First-principles data

Crystal  Space group  Case  Functional  Remark  Average volume per atom [Å³ per atom]  lab value
CrNbS4  P-6m2  +2.4% biaxial strain in the (0001) plane  r2SCAN+rVV10  doubtful  18.6  -
Zn2SSe  P3m1  -  DFT (PBE)  -  21.8  -
In2Ga3YN6  P3m1  -  DFT (PBEsol)  -  13.8  -
CdMnSe2  R3m  -  DFT (PBE)  -  27.6  -
Cr3C2N  P-62m  under biaxial strain of +1.6% in the (0001) plane  PET-MAD-S 1.6 (machine-learned potential)  -  8.3  -
BaPbN2C2S2Cl2  Pm  -0.8% uniaxial strain along [010]  DFT (PBEsol)  -  21.3  -
WC  P63mc  under biaxial strain of +1% in the (0001) plane  r2SCAN meta-GGA  -  12.8  unstrained WC (P-6m2): volume = 10.38 Å³/atom (diffraction)
TaMoW2CN3  P3m1  -  SevenNet-l3i5 (machine-learned potential)  -  10.5  -
PbGeP2  P3m1  -  PBE+D3(BJ)  -  26.8  -
Ta2NbWCo12  I4/mmm  under biaxial strain of -0.8% in the (001) plane  DFT (PBEsol)  -  11.4  -
HfZr2TiO8  I-4  under uniaxial strain of -1% in the [110] direction  DFT (PBEsol)  -  10.9  -
Cs3FeF6  Fm-3m  -  WC  -  20.7  -
In3Ga4As3Sb4  R3m  under uniaxial strain of -1.5% in the [0001] direction  DFT (PBE)  -  29.6  -
Te2SeO9  P-3m1  at 4 GPa  DFT (PBE)  -  13.2  -
Ga3AsSb2  Imm2  +2.4% biaxial strain in the (001) plane  DFT (PBEsol)  -  27.3  -
iridarsenite (IrAs2)  -  -  PET-OMat-S+D3(BJ) (machine-learned potential)  -  17.5  volume = 17.34 Å³/atom (diffraction)
AgPbAlAs2  Pmmm  -  DFT-LDA  -  26.1  -
CdZn5O6  Cm  under uniaxial strain of +1% in the [100] direction  PET-OMAD-S (machine-learned potential)  -  12.5  -
W2Mo2Se7Te  Pm  -  GFN1-xTB (tight binding)  doubtful: it relaxed to a cell whose proportions differ from the given one's by over 8%  19.3  -
NbP  I41md  under uniaxial strain of +0.8% in the [110] direction  PET-OMAD-S (machine-learned potential)  -  15.6  -
ZrSi2O6  C222  -  DFT (PBE)  -  17.4  -
TaNbN  Cm  +1.6% biaxial strain in the (001) plane  DFT (PBEsol)  -  13.4  -
InBNAs  P3m1  -  rev-vdW-DF2  -  16.3  -
Ni3Zn3Sn2  Pmm2  under uniaxial strain of -1% in the [001] direction  DFT (PBE)  -  15.1  -